* cubic Zn3BeS4 (P-43m): DFT-r2SCAN volume 18.2 Å³/atom
* orthorhombic Sn2Cs2Cl5I (Amm2), +2% isotropic strain within the (001) plane: MACE-MPA-0 (machine-learned potential) volume 40.0 Å³/atom
* tetragonal CuNiV2 (P4/mmm): DFT-r2SCAN volume 11.9 Å³/atom
* BeTe (F-43m), +1% biaxial strain in the (111) plane: DFT-r2SCAN volume 23.1 Å³/atom
* trigonal Co2ZrP2 (P-3m1): AM05 volume 13.6 Å³/atom
* tetragonal ordered MgSe0.5Te0.5 (I-42d), at a pressure of 1.5 GPa: DFT-PBEsol volume 28.6 Å³/atom
* cubic ReO3 (Pm-3m), at a pressure of 3 GPa: HSEsol volume 12.6 Å³/atom; vs experiment: ReO3 (Pm-3m) at ambient pressure: volume 13.02 Å³/atom (diffraction)
* monoclinic BaH4O2BrCl (Cm): MS1 volume 23.4 Å³/atom